Computed values

[MACE-MPA-0 (machine-learned potential)] CrFe2ZnN in P4/mmm (remark: without LO-TO splitting): highest Γ-point phonon frequency = 462 1/cm
[HSE] awaruite (Ni3Fe), -2% [110] uniaxial strain (remark: without LO-TO splitting): highest Γ-point phonon frequency = 314 1/cm
[r²SCAN] Mo3WO12 in P1, under biaxial strain of +3% in the (001) plane, other dimensions fixed (remark: without LO-TO splitting): highest Γ-point phonon frequency = 1033 1/cm
[GGA-PBEsol] CdHg2ZnS4 in Cm (remark: without LO-TO splitting): highest Γ-point phonon frequency = 311 1/cm
[BEEF-vdW] Pb2Sn2SSe3 in Pmm2, +1.5% strain along [010], no Poisson relaxation (remark: without LO-TO splitting): highest Γ-point phonon frequency = 187 1/cm
[r²SCAN] Cs2HgGeSe4 in I-42m, -3.6% [110] uniaxial strain (remark: without LO-TO splitting): highest Γ-point phonon frequency = 267 1/cm
[HSE] Sr2AgMg in Amm2 (remark: without LO-TO splitting): highest Γ-point phonon frequency = 195 1/cm
[GGA-PBEsol] In2Ga2P3As in P-4m2 (remark: without LO-TO splitting): highest Γ-point phonon frequency = 347 1/cm
[SevenNet-l3i5 (machine-learned potential)] Ti2FeIr2PdAl2 in P-4m2, under biaxial strain of +2% in the (001) plane, other dimensions fixed (remark: without LO-TO splitting): highest Γ-point phonon frequency = 301 1/cm
[GGA-PBEsol] Pb2Zn2STe2Se in Pm (remark: without LO-TO splitting): highest Γ-point phonon frequency = 270 1/cm
[PET-OMAD-S (machine-learned potential)] ScMo2B4 in Immm (remark: without LO-TO splitting): highest Γ-point phonon frequency = 715 1/cm
[r²SCAN+D3(BJ)] Hf5S3Se5Te2 in P3m1, +1.5% biaxial strain in the (0001) plane (remark: without LO-TO splitting): highest Γ-point phonon frequency = 302 1/cm
[PET-OMat-S (machine-learned potential)] CePdSb in P6_3/mmc (remark: without LO-TO splitting): highest Γ-point phonon frequency = 187 1/cm
[rVV10] 1T-NbSe2 (remark: without LO-TO splitting): highest Γ-point phonon frequency = 289 1/cm
[GGA-PBEsol] YGaOSe2 in P4/nmm (remark: without LO-TO splitting): highest Γ-point phonon frequency = 511 1/cm
[HSE] Ga2AlAsSb2 in P3m1, +2.25% strain along [0001], no Poisson relaxation (remark: without LO-TO splitting): highest Γ-point phonon frequency = 324 1/cm
[GGA-PBEsol] HgMoF6 in R-3m (remark: without LO-TO splitting): highest Γ-point phonon frequency = 702 1/cm
[r²SCAN] YPd2Al in P6_3/mmc, under +1.12% shear between [11-20] and [1-100] (remark: without LO-TO splitting): highest Γ-point phonon frequency = 291 1/cm
[SevenNet-0 (machine-learned potential)] TiNbV4 in F-43m (remark: without LO-TO splitting): highest Γ-point phonon frequency = 167 1/cm
[PET-MAD-S 1.6 (machine-learned potential)] CsH2N in Cm, biaxially strained by -1% in the (100) plane (remark: doubtful: it relaxed to a cell whose proportions differ from the given one's by over 8%; without LO-TO splitting): highest Γ-point phonon frequency = 3435 1/cm
[LDA] VGaF6 in R-3, biaxially strained by +0.75% in the (0001) plane (remark: doubtful: it relaxed to a cell whose proportions differ from the given one's by over 8%; without LO-TO splitting): highest Γ-point phonon frequency = 617 1/cm
[r²SCAN] AgCu7 in P4/mmm (remark: without LO-TO splitting): highest Γ-point phonon frequency = 250 1/cm
[r²SCAN] Li2CdI4 in P-42m, biaxially strained by +1.2% in the (001) plane (remark: without LO-TO splitting): highest Γ-point phonon frequency = 295 1/cm
[MACE-MPA-0 (machine-learned potential)] Na2Li2SnO4 in C2/m (remark: without LO-TO splitting): highest Γ-point phonon frequency = 554 1/cm
[PET-OMat-S+D3(BJ) (machine-learned potential)] Cd4Zn3S5Te2 in R3m, -0.5% biaxial strain in the (0001) plane (remark: without LO-TO splitting): highest Γ-point phonon frequency = 321 1/cm
[PET-MAD-S 1.6 (machine-learned potential)] Cs4AuHCl2 in P2/m (remark: without LO-TO splitting): highest Γ-point phonon frequency = 431 1/cm
[r²SCAN] Mg4HgO5 in C2/m (remark: without LO-TO splitting): highest Γ-point phonon frequency = 587 1/cm
[HSE] PtIn2 in Fm-3m, +2.25% strain along [110], no Poisson relaxation (remark: without LO-TO splitting): highest Γ-point phonon frequency = 134 1/cm
[GGA-PBEsol] InSb, +2% strain along [110], no Poisson relaxation (remark: without LO-TO splitting): highest Γ-point phonon frequency = 170 1/cm; vs lab value: unstrained InSb (F-43m): highest zone-centre phonon 184.8 cm⁻¹
[r²SCAN] BaAl2TiO6 in R-3 (remark: without LO-TO splitting): highest Γ-point phonon frequency = 674 1/cm
[PET-OMat-S (machine-learned potential)] In5As2Sb3 in Imm2, biaxially strained by -4.5% in the (001) plane (remark: without LO-TO splitting): highest Γ-point phonon frequency = 208 1/cm
[r²SCAN] CuIn2PSe2 in I-4m2, at 2 GPa (remark: without LO-TO splitting): highest Γ-point phonon frequency = 326 1/cm